Computed values

## SnHgCu2Te2S2 [P1, no. 1]
r²SCAN+rVV10 results
modulus of rigidity (G): 22 GPa
Young's modulus: 60 GPa

## Te3SeO8 [P-1, no. 2]
HSE06 results
calculated E_gap: 3.96 eV

## WFeLaCaO6 [P1, no. 1]
r²SCAN+U+rVV10 results
mass density: 6.91 g/cm3
signed distance to the hull of all other phases (positive above): 38 meV atom⁻¹

## B2 RuHf, (100) surface plane
r²SCAN results
γ_surf: 2.70 J m-2

## Sn2Te5 [C2/m], interstitial H
r²SCAN+rVV10, against HSE06's band edges results
min(ET − EV, EC − ET) for the deepest defect level: 0.17 eV
EC − ED: 0.17 eV
energy of the defect's acceptor level (E_VBM = 0): 0.22 eV
H⁺ interstitial formation energy at the valence band edge: 1.36 eV

## Ga2CdSe2S2 [C2, no. 5], (120) surface plane
r²SCAN+rVV10 results
semilocal ionization energy: 6.55 eV
depth of the conduction band minimum below the vacuum level in semilocal DFT: 4.22 eV

## CdSiAsP [I2_12_12_1, no. 24], (110) surface plane
band alignment in G0W0 (on r²SCAN's bands) results
quasiparticle ionisation energy (IE) from G_0W_0: 5.97 eV
E_vac − E_CBM (G_0W_0): 4.02 eV
G₀W₀ band-edge margin for HER at pH 7: 0.01 eV
hole driving force for water oxidation (G0W0, pH 7): 0.72 eV
min(HER margin, OER margin) at pH = 7 (G0W0, lowest-energy facet): 0.01 eV

## SbAsSe3 [Pnma, no. 62]
r²SCAN+D4 results
exfoliation energy: 19.6 meV/Å²
isolated-layer ionization energy IE (work function if metallic): 5.306 eV
isolated-layer net areal moment density m/A: 0 μB per nm²
calculated difference between the minimum direct gap and the fundamental band gap of the freestanding monolayer: 0.25 eV
calculated ΔEg (free-standing 1L − bulk): 0.35 eV

## Al3CuAs2Se2 [P-4m2, no. 115]
r²SCAN, for its lowest face results
E_surf: 0.32 J m-2
surface IP: 6.00 eV

## La2CaTe4 [P2/m, no. 10], (111) surface plane
r²SCAN+rVV10 results
γ_surf: 0.44 J m-2

## hexagonal Na3Sb [P63/mmc]
r²SCANh results
average volume per atom: 29.1 Å³/atom
experiment: volume = 29.48 Å³/atom (diffraction)

## ordered In0.25Ga1.75O3 [P-1, no. 2], Hg-for-In substitution
the study of a defect (r²SCAN, against HSE06's band edges, with one trapped carrier's self-interaction removed) results
formation energy of the defect with the Fermi level at mid-gap, under growth conditions that favour it: 2.33 eV